Calculations on Ta2NbGe2 (space group P4/mbm) with DFT (r2SCAN) yield an elastic constant C33 of 288.1 GPa, an elastic constant C44 of 124.8 GPa, a Hill-averaged Poisson ratio of 0.295, a longitudinal wave speed cL in a polycrystal of 5.190 km/s, an isotropic aggregate VS of 2.800 km/s and a ΘD (elastic) of 364.9 K.
With DFT (LDA), we obtain for AgGaCl3Br (space group P1) (remark: doubtful: it includes the strain energy of another functional's geometry) a formation energy from the elements of -0.98 eV per atom.
With hybrid DFT (HSE06), we obtain for CsLaTe2 (space group R3m) (+2.4% uniaxial deformation along [11-20], cell otherwise fixed) a calculated bandgap of 2.38 eV.
With HSE03, we obtain for Rh2In3 (space group P-3m1) (under 4 GPa pressure) a frequency of the lowest Γ-point optical mode (negative values denote imaginary frequencies) of 110.4 cm⁻¹.
With HISS, we obtain for ordered Hg0.8Mg0.2Se0.8Te0.2 (space group Imm2) a calculated minimum direct energy gap of 0.627 eV.
Calculations on cinnabar-type HgTe ([11-20], [0001] shear strain component = +1.2%) with DFT-PBEsol yield a frequency of the lowest Γ-point optical mode (negative values denote imaginary frequencies) of 21.93 cm⁻¹.
With DFT (r2SCAN), we obtain for Y2CS (space group R3m) (-1.5% equibiaxial strain in (11-20)) a volume per atom of 18.8 Å^3/atom.
Calculations on Cu2CdSiSe2Te2 (space group C2) with DFT (LDA) yield a formation energy from the elements of -0.23 eV per atom.
With TM, we obtain for VIr (space group Pm-3m) a volume per atom of 13.9 Å^3/atom. In experiments on VIr (P4/mmm), the volume is 13.79 Å³/atom (diffraction).
With DFT (r2SCAN), we obtain for MgAu5 (space group P-62m) (remark: without LO-TO splitting) a highest phonon wavenumber at q = 0 (without LO–TO splitting) of 210 cm⁻¹.
Calculations on TiBiS2 (space group P-6m2) with r2SCAN+SOC yield a magnetic moment of 0.21 μB per atom.
With PBEsol+SOC, we obtain for TiNbAl4 (space group F-43m) a density of states N(E) averaged over approximately EF ± 0.2 eV of 0.481 states/eV per atom.